Formula  Space group  System  Method  Remark  Result  expt.
orthorhombic Fe3CoB3  Pnma, orthorhombic  -  r2SCAN  -  E_f -0.24 eV/atom  -
monoclinic K3Ni2SbO6  C2/m, monoclinic  -  r2SCAN+rVV10  -  bulk elastic modulus 116 GPa  -
trigonal NaCaCoF6  P-31c, trigonal  -  r2SCAN+U  -  mass density 3.26 g/cm^3  -
tetragonal Y2Si  I4/mmm, tetragonal  -  r2SCAN  the magnetic order is undecided  magnetization M 0.03 Bohr magnetons per atom  -
(011)-oriented triclinic Ga2V5S8 surface  P1, triclinic  -  r2SCAN  -  surface energy σ 0.56 J/m²  -
monoclinic LaAlO3 (LAO)  P2_1/m, monoclinic  -  r2SCAN  -  average volume per atom 14.1 Å3/atom  LaAlO3 (Pm-3m): volume 11.11 Å³/atom (diffraction)
trigonal GeBN2Cl  P3, trigonal  -  r2SCAN+rVV10  -  E_f -0.84 eV/atom  -
tetragonal Cr2TiNb16VO14  P4/mmm, tetragonal  -  r2SCAN  -  mass density 7.25 g/cm^3; energy relative to competing phases 79 meV/atom; E_coh 6.47 eV/atom; DOS(EF) 0.36 per eV per atom  -
(10-10)-oriented hexagonal Fe2CoSb3 surface  P6_3/mmc, hexagonal  -  r2SCAN  -  surface energy σ 0.99 J/m²  -
cubic TaV2Al  Fm-3m, cubic  -  r2SCAN  -  calculated bandgap energy 0.80 eV  -
trigonal ScTi3Co3Pd9  P-3m1, trigonal  -  r2SCAN  -  average volume per atom 14.4 Å3/atom  -
monoclinic Ni3IrO5  C2/m, monoclinic  -  r2SCAN+U  -  magnetization M 0.00 Bohr magnetons per atom  -
Co2FeGa  Fm-3m  -  PBEsol  -  maximum local magnetic moment 2.73 μB; net magnetization 1.30 T; abs(P(EF)) 62 %; magnetic energy difference ΔE = E_other − EFM (lowest-energy other order) 133 meV per magnetic atom  saturation moment per atom 1.29 μB (at 4.2 or 5 K)
rutile-type cobalt fluoride  -  -  r2SCAN+U  -  E_f -2.36 eV/atom  formation enthalpy -692 kJ/mol (single crystal, 298 K)
TiH  Fm-3m  -  r2SCAN  -  relative energy of the sphalerite-type modification 15 meV/atom  -
tetragonal Sr8Co3MnGa4As4O12  P-42m, tetragonal  -  PBEsol  -  bulk elastic modulus 103 GPa  -
stannite CuZn2InS4  -  -  r2SCAN  -  magnetization M 0.00 Bohr magnetons per atom  -
orthorhombic Sr2TeO5  Pnma, orthorhombic  without spin polarization  r2SCAN  -  E_f -2.32 eV/atom  -
barićite (Mg3(PO4)2·8H2O)  -  -  r2SCAN+rVV10  -  magnetization M 0.00 Bohr magnetons per atom  -
InAlSn3N4  P1  -  r2SCAN  -  mass density 6.44 g/cm^3; energy relative to competing phases 111 meV/atom; E_coh 4.16 eV/atom; DOS(EF) 0.10 per eV per atom  -
Mn3Co  P4/mmm  -  r2SCAN  -  magnetization M 1.18 Bohr magnetons per atom  -
monoclinic LaCu3O6  C2/m, monoclinic  -  r2SCAN  -  average volume per atom 12.2 Å3/atom  -
orthorhombic ZrNbMoN5  Pnma, orthorhombic  -  PET-MAD, harmonic, on a structure that the potential relaxed and DFT didn't  -  lowest Γ-point optical phonon frequency from a machine-learned potential (negative if imaginary) -56 cm⁻¹; ω_max(Γ) (MLIP, no LO-TO splitting) 956 cm⁻¹; MLIP-predicted frequency of the softest cell-doubling mode (negative for an unstable mode) -53 cm⁻¹; largest imaginary phonon frequency from a machine-learning potential (given as negative, 0 if none) -56 cm⁻¹; phonon ω_max (MLIP) 956 cm⁻¹  -
(11-23)-oriented hexagonal U2Ir3Zn surface  P6_3/mmc, hexagonal  -  r2SCAN  -  surface energy σ 1.83 J/m²  -